Computed values

Crystal & Symmetry & Case & experiment & Method & Remark & Result \\
\hline
ordered Sn$_{0.5}$Ge$_{0.5}$Se$_2$ & C2/m, no. 12 & - & - & r²SCAN+rVV10 & - & ΔH$_f$ -0.3 eV atom⁻¹ \\
Ga$_5$FeOs$_4$ & P4/mmm, no. 123 & - & - & GGA-PBEsol & - & lattice constant a 3.000 Å; cell length c 14.82 Å; theoretical density 14.51 g cm⁻³; average nearest-neighbor distance 2.578 Å; shortest Fe–neighbor distance in the first coordination shell 2.520 Å; longest Fe–X distance (X = first-shell neighbor) 2.520 Å \\
Ta3VCo2 & Fmm2 & - & - & r²SCAN & - & lattice constant a 4.903 Å; b-axis length 8.468 Å; cell length c 8.457 Å; theoretical density 13.46 g cm⁻³; average nearest-neighbor distance 2.520 Å; shortest Co–neighbor distance in the first coordination shell 2.452 Å \\
Ag$_4$CaSrGe$_2$S$_8$ & P222, no. 16 & - & - & PET-OMAD-S (machine-learned potential) & - & ΔH$_f$ -0.7 eV atom⁻¹ \\
CoFe$_3$Sc$_2$Si$_4$ & Pma2, no. 28 & - & - & GGA-PBE & - & calculated lowest unoccupied minus highest occupied band energy on the Brillouin-zone sampling grid (can exceed the band gap, 0 if smaller than 0.1 eV) 0.15 eV \\
ScGaV2O8 & P-1 & - & - & PET-OMAD-S (machine-learned potential) & - & volume 10 A^3/atom \\
K2RuF6 & P-3m1 & - & - & rSCAN & - & average DOS within approximately ±0.2 eV of the Fermi level 0.585 states/eV per atom; spin polarization near the Fermi level -100 %; maximum atom-resolved spin moment 1.176 Bohr magnetons \\
MnBPb & P2$_1$/m, no. 11 & ↑↓↑↓ spin order & - & GGA-PBEsol & - & net magnetic moment μ 0.0 Bohr magnetons per atom \\
VMoNb$_2$S$_8$ & Pmm2, no. 25 & - & - & r²SCAN+D3(BJ)-ATM & - & volume 19 A^3/atom \\
GaAuSSe & P3m1, no. 156 & - & - & r²SCAN+D3(BJ) & - & incompressibility 19 GPa \\
Pd$_2$Fe$_3$Rh$_2$Ir & Fmmm, no. 69 & - & - & MACE-MPA-0 (machine-learned potential) & - & G$_H$ 94.89 GPa; Young's modulus E in the Hill approximation 245.3 GPa; Poisson's ratio (Voigt–Reuss–Hill average) 0.292; polycrystalline longitudinal elastic wave velocity v$_l$ 5.307 km/s; transverse sound velocity v$_t$ of the polycrystalline aggregate 2.874 km/s; Debye temperature (elastic) 395.6 K \\
tetragonal perovskite strontium tin oxide & - & biaxial ε$_∥$ = +3%, (001) plane & - & GGA-PBEsol & doubtful & m$_h$* (harmonic average over directions) 1.755 m_e \\
AlPd$_6$Ta & P4/mmm, no. 123 & +2% [001] uniaxial strain, lateral dimensions fixed & - & GGA-PBEsol & - & average DOS within approximately ±0.2 eV of the Fermi level 0.119 states/eV per atom; E(ε) − E(0) 5.327 meV atom⁻¹; stress along the uniaxial loading direction (positive for tension) 5.795 GPa \\
ZnLiPtPd & I4/mmm, no. 139 & - & - & PET-OMAD-S (machine-learned potential) & - & single-crystal elastic constant C44 74.69 GPa; Poisson's ratio (Voigt–Reuss–Hill average) 0.319; polycrystalline longitudinal elastic wave velocity v$_l$ 4.128 km/s; transverse sound velocity v$_t$ of the polycrystalline aggregate 2.128 km/s; Debye temperature (elastic) 300.7 K \\
Co$_7$Mo & P-6m2, no. 187 & - & - & PET-OMat-S (machine-learned potential) & - & ΔH$_f$ 0.0 eV atom⁻¹ \\
Sn$_2$AuCo$_9$ & P-3m1, no. 164 & - & - & HSE06 & doubtful: it includes the strain energy of another functional's geometry & ΔH$_f$ 0.0 eV atom⁻¹ \\
Ca4Mg2As2BiSb & Cm & +1% uniaxial strain along [001], other dimensions held & - & SevenNet-0 (machine-learned potential) & - & E(ε) − E(0) 0.450 meV atom⁻¹; stress along the uniaxial loading direction (positive for tension) 0.507 GPa \\
Ga$_4$NiCo$_2$Y & R-3m, no. 166 & - & - & LDA & - & calculated band gap 0.0 eV \\
GaY$_3$O$_6$ & Cmc2$_1$, no. 36 & biaxial ε$_∥$ = +2%, (001) plane & - & HSE06 & - & longest Y–X distance (X = first-shell neighbor) 2.652 Å; perpendicular strain ε$_⊥$ along the (001) normal -1.095 % \\
cesium orthotitanate & C2/m, no. 12 & - & - & LDA & doubtful: it includes the strain energy of another functional's geometry & ΔH$_f$ -2.1 eV atom⁻¹ \\
C$_{20}$F$_{18}$N$_4$ & P-1, no. 2 & - & - & rVV10 & - & volume 12 A^3/atom \\
Fe2Au5Si & Pbam & - & - & MS0 & not the ground state & net magnetic moment μ 0.8 Bohr magnetons per atom \\
U3O8 & P-62m & started as P-62m & U3O8 (C222): volume = 15.08 Å³/atom (diffraction) & r²SCAN & - & volume 15 A^3/atom \\
SnH$_2$F$_2$ & C2/c, no. 15 & - & - & mBEEF & doubtful: it includes the strain energy of another functional's geometry & ΔH$_f$ -1.2 eV atom⁻¹ \\
GaCo$_2$PtSc$_4$ & R-3m, no. 166 & - & - & LDA & doubtful: it includes the strain energy of another functional's geometry & ΔH$_f$ -0.6 eV atom⁻¹ \\
Ga$_2$In$_5$PSb$_6$ & R3m, no. 160 & biaxial ε$_∥$ = -1%, (0001) plane & - & r²SCAN & - & volume 32 A^3/atom \\
Ga$_4$Sc$_5$ & C2/m, no. 12 & - & - & HSE06 & without LO-TO splitting & highest-frequency Γ mode without LO–TO splitting 273 cm-1 \\
Al$_4$NiPtAgIr & Pmmm, no. 47 & - & - & vdW-DF-C09 & doubtful: it includes the strain energy of another functional's geometry & ΔH$_f$ -0.6 eV atom⁻¹ \\
Mn$_2$La & Fd-3m, no. 227 & - & - & LDA & not the ground state; doubtful & single-crystal elastic constant C11 151.9 GPa; single-crystal elastic constant C12 102.9 GPa; single-crystal elastic constant C44 -8.22 GPa \\
Al$_2$In$_2$NAs$_3$ & Pmm2, no. 25 & +2% uniaxial strain parallel to [001] & - & r²SCAN & - & lattice constant a 3.974 Å; b-axis length 7.859 Å; cell length c 5.581 Å; theoretical density 4.976 g cm⁻³; average nearest-neighbor distance 2.260 Å; shortest Al–neighbor distance in the first coordination shell 1.908 Å \\
Ag$_2$BaSiTe$_3$Se & Cmm2, no. 35 & - & - & mBJ & - & m$_h$* (harmonic average over directions) 0.466 m_e \\
Mn2Ga2S5 & P-3m1 & spins alternating (11-20) planes & - & r²SCAN+rVV10 & - & maximum atom-resolved spin moment 4.398 Bohr magnetons; total energy relative to the ferromagnetically initialized calculation -21.31 meV per Mn atom \\